With SCAN, we obtain for TiNbZn₂ (#123) a mean density of states in a window of roughly ±0.2 eV centred on E_F of 0.604 states/eV per atom and an avg. Fermi velocity v_F of 4.262 10⁵ m/s.

Calculations on ZrAgZn (#187) with HISS yield a theoretical E_g of 0.00 eV.

With DFT-LDA, we obtain for HAlS₂ (#160) a volume per atom of 15.8 Å³ per atom.

Calculations on trirutile MgBi₂O₆ ([001] axis strained uniaxially by +1%) with HSE yield a theoretical E_g of 0.97 eV. When MgBi2O6 (P42/mnm) is measured, the optical gap is 1.8 eV (at an unstated temperature, on a degenerate n-type polycrystal).